Computed values

When monoclinic AlInMgSiO₆ [P2₁] is calculated with DFT (r2SCAN), the mass density is 5.34 g/cc, the decomposition energy (negative if stable) is 137 meV/atom and the cohesive energy Ec is 5.63 eV atom⁻¹.
We ran DFT (r2SCAN) on orthorhombic Ta₂TiN₅ [Cmcm] and found that its compression modulus is 229 GPa.
We ran DFT (r2SCAN) on CsNa2SrPd6B2 [P6/mmm] (face: (0 0 1)) and found that its area fraction of {0001} facets in the Wulff shape is 55 %.
When hexagonal Ni₅Ca [P6/mmm] is calculated with DFT (r2SCAN), the modulus of elasticity in shear is 71 GPa and the Young's modulus is 183 GPa.
When the (110) surface of Sr6Bi3O [Cmc21] is calculated with r²SCAN+rVV10, the electron work function is 2.74 eV.
We ran DFT (r2SCAN) on tetragonal Ti₂CsOTe₂ [P4/mmm] and found that its modulus of elasticity in shear is 32 GPa and its Young's modulus is 76 GPa.
When monoclinic CePbBa₂O₆ [P2₁/c] (element: O, temperature: 1200, vacancies: 2) is calculated with PET-OMat corrected by r²SCAN, by classical dynamics, the log10 of the O tracer diffusion coefficient (or its upper bound) at 1200 K with 2% O vacancies, from MD with a DFT-corrected potential is -6.45 cm²/s, the logarithm of the oxygen ion conductivity (or its upper limit) at 1200 K with 2% vacancies on the oxygen sublattice is -1.01 log₁₀ of S/cm and the Arrhenius activation energy of oxygen diffusivity with 2% of oxygen sites unoccupied from MD simulations using a DFT-corrected machine-learning potential is 0.48 eV.
We ran DFT (r2SCAN) on rhombohedral Hf₅S₈ [R3̄m] and found that its mass density is 7.20 g/cc, its decomposition energy (negative if stable) is -5 meV/atom, its cohesive energy Ec is 6.04 eV atom⁻¹ and its N(EF) is 0.31 per eV per atom.
We ran DFT (r2SCAN) on tetragonal Ni₁₈Ta₈Zr [I4/mmm] and found that its spin polarization P of the electric current (P < 0 for minority spin) is 0.00 %, its lowest Drude plasma frequency in any crystal direction is 3.53 eV, its highest Drude plasma frequency along any direction is 3.87 eV, its product of bulk resistivity and electron mean free path is 15.7 10⁻¹⁶ Ω m², its ρλ along the best axis is 14.8 10⁻¹⁶ Ω m² and its resistivity scaling figure of merit ρ0 × λ (worst axis) is 17.7 10⁻¹⁶ Ω m².
When tetragonal Cr₄ThC₄ [I4/m] is calculated with DFT (r2SCAN), the compression modulus is 183 GPa.
When rhombohedral strontium orthovanadate [R3̄m] is calculated with DFT (r2SCAN), the calculated direct band gap is 4.25 eV. As measured, Sr3V2O8 (R-3m) has an optical gap of 3.85 eV (rhombohedral, fundamental absorption boundary, optical absorption).
We ran DFT (r2SCAN) on orthorhombic Sn₆NiPr₂ [Cmmm] and found that its enthalpy of formation is -0.53 eV atom⁻¹.
When tetragonal Zn₂GeTe₄ [I4̄] is calculated with r²SCAN+rVV10, the mass density is 5.72 g/cc, the decomposition energy (negative if stable) is 15 meV/atom and the cohesive energy Ec is 2.80 eV atom⁻¹.
We ran r²SCAN+rVV10 on triclinic W₃C₁₅As₂O₁₅ [P1̄] and found that its modulus of elasticity in shear is 4 GPa and its Young's modulus is 12 GPa.
We ran DFT (r2SCAN) on tetragonal CoCaSi [P4/nmm] and found that its enthalpy of formation is -0.48 eV atom⁻¹.
We ran DFT (r2SCAN) on tetragonal Al₈Cu₄Dy [I4/mmm] (face: (0 0 1)) and found that its area fraction of {001} facets in the Wulff shape is 1 %.
We ran DFT (r2SCAN) on hexagonal Zn₃Ni₂La (112̄1) [P6/mmm] (spin-unpolarized) and found that its surface formation energy is 1.22 J m-2.
When orthorhombic Ni₄SmLa₃ (001) [Pmm2] (spin-unpolarized) is calculated with DFT (r2SCAN), the surface formation energy is 0.59 J m-2.
We ran DFT (r2SCAN) on cubic TaRuBa₂O₆ (211) [Fm3̄m] and found that its electron work function is 3.83 eV.
When the (100) surface of Pd5IrTe4 [C2] is calculated with RPBE, the Ead of H using RPBE is 0.00 eV.
We ran DFT (r2SCAN) on LaNb3O9 [Pna21] and found that its net magnetization is 0.00 Bohr magnetons per atom.
When NaCuO2 [P21/c] is calculated with r²SCAN+U+rVV10, the atomic volume is 10.8 Å3/atom. In experiments on NaCuO2 (C2/m), the volume is 11.44 Å³/atom (diffraction).
We ran the study of a defect in DD-RSH-CAM (on r²SCAN's structures) on Zn incorporated on the Ga sublattice in trigonal Ga₂AgLiO₄ [P3̄m1] and found that its EC − ED (DD-RSH-CAM) is 3.74 eV, its defect acceptor level above the VBM (DD-RSH-CAM) is 0.47 eV and its DD-RSH-CAM depth of the defect's deepest level from the nearer band edge is 0.47 eV.
When pyrite-type cadmium peroxide is calculated with hybrid DFT (HSE06), the atomic volume is 12.5 Å3/atom.